GGA-PBEsol predicts that RhTa [P4/mmm, No. 123] has a B0 of 263 GPa.

GGA-PBEsol predicts that LaGdTa2O8 [P-1] (2 + 2 superlattice) has a formation enthalpy of -3.33 eV per atom.

HSE predicts that CuKC₂ [P4/mmm, No. 123] has a volume per atom of 23.2 Å³/atom. Experiment gives CuKC2 (P42/mmc) a volume of 22.92 Å³/atom (diffraction).

r²SCAN gives Zn₃GaTi₂ [R-3m, No. 166] an average DOS within approximately ±0.4 eV of the Fermi level of 0.456 states/eV per atom, a spin polarisation near the Fermi level of -23.40 % and a maximum atom-resolved spin moment of 1.059 μB.

PET-OMAD-S (machine-learned potential) predicts that Pt₆Sr₂BC [P4mm, No. 99] (superlattice with a 1 + 1 repeat) has a Voigt–Reuss–Hill shear modulus of 55.12 GPa, a Young's modulus E in the Hill approximation of 148.7 GPa, a stiffness matrix element C11 of 222.7 GPa, a stiffness matrix element C12 of 146.5 GPa, a stiffness matrix element C13 of 125.1 GPa and a stiffness matrix element C33 of 237.8 GPa.

BEEF-vdW predicts that Ni2CuAuSn8 [P4/mmm] (2 + 2 superlattice) (remark: doubtful: the k-mesh, or the interpolation on it, may be too coarse) has an average DOS within approximately ±0.4 eV of the Fermi level of 0.453 states/eV per atom.

HSE predicts that BaCaZn2Bi2H2 [Pm] (1 + 1 superlattice) has a calculated Eg of 1.03 eV.

rVV10 predicts that A15 Mo3Si [Pm-3n] has an average DOS within approximately ±0.4 eV of the Fermi level of 0.491 states/eV per atom.

PBEsol+U gives Cu2InGaO4 [R-3m] (2 + 2 superlattice) an electron effective mass of 0.34 m0.

GGA-PBEsol predicts that Ti4Ag [I4/mmm] has a calculated Eg of 0.00 eV.

PET-OMat-S (machine-learned potential) gives GaFe₂Ti [P4/mmm, No. 123] a Voigt–Reuss–Hill shear modulus of 83.43 GPa, a Young's modulus E in the Hill approximation of 210.8 GPa, a stiffness matrix element C11 of 234.2 GPa, a stiffness matrix element C12 of 88.89 GPa, a stiffness matrix element C13 of 103.7 GPa and a stiffness matrix element C33 of 283.3 GPa.

WC gives InAgSe₂ [R-3m, No. 166] (remark: doubtful: the average over energy may be far from the value at the Fermi level itself, and can even change the other way) an average DOS within approximately ±0.4 eV of the Fermi level of 0.360 states/eV per atom.

SevenNet-0 (machine-learned potential) gives B19 IrW a volume per atom of 15.2 Å³/atom. In the lab, it shows a volume of 14.78 Å³/atom (diffraction).

MS-B86bl predicts that Bi₂Hf [P4/nmm, No. 129] has a formation enthalpy of -0.08 eV per atom.

HSE predicts that MoP [P6₃/mmc, No. 194] has an average DOS within approximately ±0.4 eV of the Fermi level of 0.319 states/eV per atom.

PET-OMAD-S (machine-learned potential) gives TiNbPd4Al2 [P-3m1] (2 + 2 superlattice) a formation enthalpy of -0.61 eV per atom.

r²SCAN+rVV10 gives a 2D slab of NpO₂F₂ a formation enthalpy of -3.18 eV per atom.

GGA-PBEsol gives KNaCu2Te2 [P-3m1] a unit-cell edge length a of 4.380 angstrom, a lattice parameter c of 9.230 angstrom, a ρ_calc of 4.812 g cm⁻³, a ⟨dNN⟩ of 2.819 angstrom and a mean Te–neighbor distance (3 nearest neighbors) of 2.530 angstrom.

PET-MAD-S 1.6 (machine-learned potential) gives LuSe [P6₃/mmc, No. 194] a volume per atom of 22.4 Å³/atom. In the lab, LuSe (Fm-3m) shows a volume of 21.67 Å³/atom (diffraction).

r²SCAN predicts that Ga₂Se₂Te [I4₁md, No. 109] has an electron effective mass of 0.40 m0.

GGA-PBEsol gives RbNdS2 [R-3m] a unit-cell edge length a of 4.142 angstrom, a lattice parameter c of 22.62 angstrom, a ρ_calc of 4.355 g cm⁻³, a ⟨dNN⟩ of 2.935 angstrom and a mean Nd–neighbor distance (6 nearest neighbors) of 2.808 angstrom. In the lab, it shows a = 4.194, c = 22.894 Å.

r²SCAN gives Gd2SbO2 [I4/mmm] a volume per atom of 20.3 Å³/atom.

GGA-PBEsol predicts that Zn2SnGeAs4 [I-4] (1 + 1 superlattice) (remark: doubtful: a label or description may not fit the structure that was computed) has a volume per atom of 23.7 Å³/atom.

HSE predicts that BaSrNi2Zn2Si2Ge2 [P2] (2 + 2 superlattice) has a volume per atom of 18.8 Å³/atom.